PdCdSb (F-43m, no. 216) was studied in r2SCAN+rVV10, where its volume per atom equals 21.6 Å3/atom.
Li$_2$Zr$_2$NbN$_4$ (R-3m, no. 166) was studied in r2SCAN, where its volume per atom equals 10.6 Å3/atom.
Within r2SCAN, TiVSiC (P-3m1, no. 164) is found to have a volume per atom of 12.0 Å3/atom.
Within r2SCAN, pyrochlore Y2Ge2O7 (Fd-3m) is found to have a volume per atom of 11.1 Å3/atom. In experiments on Y2Ge2O7 (P41212), the volume is 13.02 Å³/atom (diffraction).
RbB$_2$F$_7$ (C2, no. 5) was studied in r2SCAN, where its volume per atom equals 15.9 Å3/atom.
P8O17 (Pm) was studied in r2SCAN+rVV10, where its volume per atom equals 12.6 Å3/atom.
Within r2SCAN+rVV10, PdO$_2$ (P-3m1, no. 164) is found to have a volume per atom of 11.1 Å3/atom.
YPdH3 (Cmcm) was studied in r2SCAN, where its volume per atom equals 10.3 Å3/atom.
Within optB86b-vdW, Tl$_4$Hg$_3$F$_4$ (Pmm2, no. 25) is found to have a volume per atom of 24.5 Å3/atom.
Within r2SCAN+rVV10, HgI$_2$ (I-42d, no. 122) is found to have a volume per atom of 40.0 Å3/atom. Measurements on HgI2 (P42/nmc) find a volume of 39.46 Å³/atom (diffraction).
Within r2SCAN+rVV10, Ca6Zn3Ga5 (Pmm2) is found to have a volume per atom of 23.4 Å3/atom.
Within r2SCAN, AuRbTe4Y2 (Cmcm) is found to have a volume per atom of 33.2 Å3/atom.
CaMgAg$_6$ (P4/mmm, no. 123) was studied in r2SCAN, where its volume per atom equals 18.9 Å3/atom.
Within r2SCAN, BaCd$_2$In$_2$ (I4/mmm, no. 139) is found to have a volume per atom of 29.0 Å3/atom.
K$_2$MoO$_3$(TeO$_3$) (R3m, no. 160) was studied in r2SCAN, where its volume per atom equals 15.5 Å3/atom.
CsZnI$_3$ (P-1, no. 2) was studied in r2SCAN, where its volume per atom equals 47.0 Å3/atom.
NaNbMoO$_6$ (P2$_1$, no. 4) was studied in r2SCAN, where its volume per atom equals 12.6 Å3/atom.
LiNb$_2$N$_3$ (Immm, no. 71) was studied in r2SCAN, where its volume per atom equals 10.0 Å3/atom.
C2H4O2N2 (P-1) was studied in r2SCAN+D4, where its volume per atom equals 8.2 Å3/atom.
ScPt$_2$Al (P6$_3$/mmc, no. 194) was studied in r2SCAN, where its volume per atom equals 17.0 Å3/atom.
Nb4WTe4 (I4/m) was studied in r2SCAN, where its volume per atom equals 23.8 Å3/atom.
Within r2SCAN, Ti2Be2Al (Fdd2) is found to have a volume per atom of 13.4 Å3/atom.
Ge$_2$Te$_3$I$_4$ (P-3m1, no. 164) was studied in r2SCAN+D4, where its volume per atom equals 35.8 Å3/atom.
Within vdW-DF-cx, Sc$_2$OSI$_2$ (P2$_1$/m, no. 11) is found to have a volume per atom of 25.4 Å3/atom.
Within r2SCAN+rVV10, Y3ThC4Cl4 (Cm) is found to have a volume per atom of 20.2 Å3/atom.
Zr$_5$Ga$_3$ (P6$_3$/mcm, no. 193) was studied in r2SCAN, where its volume per atom equals 20.4 Å3/atom.
Tm$_4$IrHg$_3$ (Im-3m, no. 229) was studied in r2SCAN, where its volume per atom equals 22.6 Å3/atom.
Within r2SCAN, Li3CoN2 (P-4m2) is found to have a volume per atom of 8.8 Å3/atom.
Within r2SCAN, SrAu$_4$As$_2$ (R-3m, no. 166) is found to have a volume per atom of 21.1 Å3/atom.
Mg$_2$ZnF$_6$ (P4$_2$/mnm, no. 136) was studied in r2SCAN, where its volume per atom equals 11.1 Å3/atom.
NaHfReH$_6$ (F-43m, no. 216) was studied in r2SCAN, where its volume per atom equals 8.4 Å3/atom.
Within r2SCAN, GeB$_2$O$_5$ (C222$_1$, no. 20) is found to have a volume per atom of 13.3 Å3/atom.